Simulation summary

orthorhombic Al₅P₄As (Imm2) was studied in GFN1-xTB (tight binding), where its Voigt–Reuss–Hill shear modulus equals 36.37 GPa and its Young's modulus E in the Hill approximation equals 92.87 GPa.

Within PET-MAD-S 1.6 (machine-learned potential), orthorhombic PdAuAg₂ (Pmm2) is found to have a Voigt–Reuss–Hill shear modulus of 34.44 GPa, a Young's modulus E in the Hill approximation of 94.05 GPa, a VRH Poisson's ratio of 0.365, a polycrystalline P-wave velocity of 3.560 km/s, an isotropic aggregate V_S of 1.640 km/s and a Debye temperature from elastic constants of 214.7 K.

Within PET-OMat-S (machine-learned potential), rhombohedral Hf₃Si₃N₈ (R3) is found to have a Voigt–Reuss–Hill shear modulus of 78.21 GPa, a Young's modulus E in the Hill approximation of 202.1 GPa, an elastic stiffness coefficient c11 of 233.2 GPa, an elastic stiffness coefficient c12 of 99.07 GPa, an elastic stiffness coefficient c13 of 114.1 GPa and an elastic stiffness coefficient c33 of 379.1 GPa.

fcc aluminum was studied in SevenNet-l3i5 (machine-learned potential), where its Voigt–Reuss–Hill shear modulus equals 17.54 GPa, its Young's modulus E in the Hill approximation equals 48.85 GPa, its elastic stiffness coefficient c11 equals 103.6 GPa, its elastic stiffness coefficient c12 equals 62.06 GPa and its elastic stiffness coefficient c44 equals 15.66 GPa. In experiments on it, the shear modulus is 27 GPa (fcc), the Young's modulus is 71 GPa (face-centered cubic), the C11 is 108.2 GPa (fcc), the C12 is 61 GPa (single crystal, 300 K) and the C44 is 28 GPa (fcc, single crystal, 298 K).

PdCoNi (P-6m2) was studied in MACE-MPA-0 (machine-learned potential), where its Voigt–Reuss–Hill shear modulus equals 71.02 GPa, its Young's modulus E in the Hill approximation equals 187.2 GPa, its VRH Poisson's ratio equals 0.318, its polycrystalline P-wave velocity equals 5.237 km/s, its isotropic aggregate V_S equals 2.706 km/s and its Debye temperature from elastic constants equals 385.7 K.

Within SevenNet-0 (machine-learned potential), cubic Ge₅SnN₈ (F4̄3m) is found to have a Voigt–Reuss–Hill shear modulus of 91.36 GPa, a Young's modulus E in the Hill approximation of 238.8 GPa, an elastic stiffness coefficient c11 of 269.1 GPa, an elastic stiffness coefficient c12 of 174.2 GPa and an elastic stiffness coefficient c44 of 141.4 GPa.

Within GFN1-xTB (tight binding), Al4PAs3 (Pm) is found to have a Voigt–Reuss–Hill shear modulus of 30.53 GPa, a Young's modulus E in the Hill approximation of 79.67 GPa, a VRH Poisson's ratio of 0.305, an estimated Vickers hardness (empirical correlation) of 4.610 GPa, a polycrystalline P-wave velocity of 5.567 km/s and an isotropic aggregate V_S of 2.951 km/s.

Within MACE-MPA-0 (machine-learned potential), tetragonal ReMoO₆ (P4/mnc) is found to have a Voigt–Reuss–Hill shear modulus of 103.6 GPa, a Young's modulus E in the Hill approximation of 264.3 GPa, an ω_max(Γ) of the simulation cell of 937.6 cm-1, a VRH Poisson's ratio of 0.275, a polycrystalline P-wave velocity of 7.705 km/s and an isotropic aggregate V_S of 4.292 km/s.

wurtzite indium nitride was studied in rev-vdW-DF2, where its Voigt–Reuss–Hill shear modulus equals 51.47 GPa, its Young's modulus E in the Hill approximation equals 136.0 GPa, its elastic stiffness coefficient c11 equals 201.9 GPa, its elastic stiffness coefficient c12 equals 99.79 GPa, its elastic stiffness coefficient c13 equals 80.74 GPa and its elastic stiffness coefficient c33 equals 213.0 GPa. Experimentally, InN (P63mc) has a C12 of 104 GPa (wurtzite, 300 K). Experimentally, InN (P63mc) has a C11 of 225 GPa (film, grazing-incidence inelastic x-ray scattering), a C13 of 108 GPa (film, grazing-incidence inelastic x-ray scattering) and a C33 of 265 GPa (film, grazing-incidence inelastic x-ray scattering).

hexagonal Ti₁₂Zn₂TlSn (P6̄m2) was studied in MACE-MPA-0 (machine-learned potential), where its Voigt–Reuss–Hill shear modulus equals 23.15 GPa, its Young's modulus E in the Hill approximation equals 64.98 GPa, its elastic stiffness coefficient c11 equals 140.4 GPa, its elastic stiffness coefficient c12 equals 126.9 GPa, its elastic stiffness coefficient c13 equals 69.61 GPa and its elastic stiffness coefficient c33 equals 195.4 GPa.

Within MACE-MPA-0 (machine-learned potential), trigonal Hf₄Ru₂BN (P3̄m1) is found to have a Voigt–Reuss–Hill shear modulus of 53.90 GPa, a Young's modulus E in the Hill approximation of 143.9 GPa, an elastic stiffness coefficient c11 of 199.9 GPa, an elastic stiffness coefficient c12 of 103.3 GPa, an elastic stiffness coefficient c13 of 104.6 GPa and an elastic stiffness coefficient c33 of 299.8 GPa.

Within DFT-PBEsol, cubic LiIn (Pm3̄m) is found to have a Voigt–Reuss–Hill shear modulus of 23.19 GPa, a Young's modulus E in the Hill approximation of 57.22 GPa, an elastic stiffness coefficient c11 of 49.14 GPa, an elastic stiffness coefficient c12 of 29.12 GPa, an elastic stiffness coefficient c44 of 40.25 GPa and a VRH Poisson's ratio of 0.234.

Within MACE-MPA-0 (machine-learned potential), orthorhombic Zn₅S₂SeTe₂ (C222₁) is found to have a Voigt–Reuss–Hill shear modulus of 22.16 GPa, a Young's modulus E in the Hill approximation of 58.23 GPa, an ω_max(Γ) of the simulation cell of 270.4 cm-1 and a total-energy difference E − E(ordered Imm2) of -1.596 meV per atom.

Fe3Ge2 (P-6m2) was studied in PET-OMat-S (machine-learned potential), where its Voigt–Reuss–Hill shear modulus equals 62.27 GPa, its Young's modulus E in the Hill approximation equals 161.5 GPa, its elastic stiffness coefficient c11 equals 225.5 GPa, its elastic stiffness coefficient c12 equals 119.5 GPa, its elastic stiffness coefficient c13 equals 54.76 GPa and its elastic stiffness coefficient c33 equals 284.1 GPa.

beta-indium monoselenide was studied in PBE+D3(BJ), where its Voigt–Reuss–Hill shear modulus equals 13.81 GPa, its Young's modulus E in the Hill approximation equals 35.29 GPa, its elastic stiffness coefficient c11 equals 61.84 GPa, its elastic stiffness coefficient c12 equals 20.68 GPa and its elastic stiffness coefficient c13 equals 11.86 GPa.

Within PET-OMAD-S (machine-learned potential), rhombohedral GaBP₂ (R3m) is found to have a Voigt–Reuss–Hill shear modulus of 65.10 GPa, a Young's modulus E in the Hill approximation of 162.7 GPa, an elastic stiffness coefficient c11 of 189.7 GPa, an elastic stiffness coefficient c12 of 60.54 GPa, an elastic stiffness coefficient c13 of 56.98 GPa and an elastic stiffness coefficient c33 of 254.4 GPa.

Within PET-OMat-S (machine-learned potential), rhombohedral In₂GaBSb₄ (R3m) is found to have a Voigt–Reuss–Hill shear modulus of 20.47 GPa, a Young's modulus E in the Hill approximation of 53.32 GPa, an elastic stiffness coefficient c11 of 68.42 GPa, an elastic stiffness coefficient c12 of 32.39 GPa, an elastic stiffness coefficient c13 of 27.05 GPa and an elastic stiffness coefficient c33 of 98.12 GPa.

Within SevenNet-l3i5 (machine-learned potential), PbTiO2Se (P4/mmm) is found to have a Voigt–Reuss–Hill shear modulus of 50.62 GPa, a Young's modulus E in the Hill approximation of 130.1 GPa, an elastic stiffness coefficient c11 of 264.6 GPa, an elastic stiffness coefficient c12 of 139.5 GPa, an elastic stiffness coefficient c13 of 34.55 GPa and an elastic stiffness coefficient c33 of 107.1 GPa.

Within GFN1-xTB (tight binding), alpha-tin is found to have a Voigt–Reuss–Hill shear modulus of 17.95 GPa, a Young's modulus E in the Hill approximation of 48.88 GPa, an elastic stiffness coefficient c11 of 74.52 GPa, an elastic stiffness coefficient c12 of 50.83 GPa, an elastic stiffness coefficient c44 of 23.73 GPa and a VRH Poisson's ratio of 0.361. As measured, it has a C11 of 69.1 GPa (α (diamond cubic)), a C12 of 29.3 GPa (gray tin, 300 K) and a C44 of 32 GPa (inelastic neutron scattering data). As measured, Sn (I41/amd) has a Poisson's ratio of 0.34 (298 K). As measured, Sn (β (tetragonal), I41/amd) has a Young's modulus of 44 GPa. As measured, Sn (β, I41/amd) has a shear modulus of 18 GPa.

1T-hafnium disulfide was studied in vdW-DF-cx, where its Voigt–Reuss–Hill shear modulus equals 28.79 GPa, its Young's modulus E in the Hill approximation equals 69.25 GPa, its elastic stiffness coefficient c11 equals 147.2 GPa, its elastic stiffness coefficient c12 equals 27.81 GPa and its elastic stiffness coefficient c13 equals 7.16 GPa.

CsSn2AsBr2 (P-6m2) was studied in DFT-PBE, where its Voigt–Reuss–Hill shear modulus equals 11.00 GPa, its Young's modulus E in the Hill approximation equals 28.93 GPa, its elastic stiffness coefficient c11 equals 34.17 GPa, its elastic stiffness coefficient c12 equals 19.78 GPa, its elastic stiffness coefficient c13 equals 19.18 GPa and its elastic stiffness coefficient c33 equals 54.71 GPa.

cubic Ba₂LaTaO₆ (Fm3̄m) was studied in DFT-PBEsol, where its Voigt–Reuss–Hill shear modulus equals 48.82 GPa, its Young's modulus E in the Hill approximation equals 130.8 GPa, its elastic stiffness coefficient c11 equals 272.0 GPa, its elastic stiffness coefficient c12 equals 68.53 GPa and its elastic stiffness coefficient c44 equals 28.40 GPa.

Within DFT-PBEsol, hexagonal KLiS (P6₃/mmc) is found to have a Voigt–Reuss–Hill shear modulus of 20.96 GPa, a Young's modulus E in the Hill approximation of 50.80 GPa, an elastic stiffness coefficient c11 of 68.55 GPa, an elastic stiffness coefficient c12 of 18.62 GPa and an elastic stiffness coefficient c13 of 15.49 GPa.

Within MACE-MPA-0 (machine-learned potential), tetragonal KLuSn₂O₆ (P4/mmm) is found to have a Voigt–Reuss–Hill shear modulus of 82.71 GPa, a Young's modulus E in the Hill approximation of 209.9 GPa, an elastic stiffness coefficient c11 of 277.0 GPa, an elastic stiffness coefficient c12 of 74.30 GPa, an elastic stiffness coefficient c13 of 85.96 GPa and an elastic stiffness coefficient c33 of 322.6 GPa.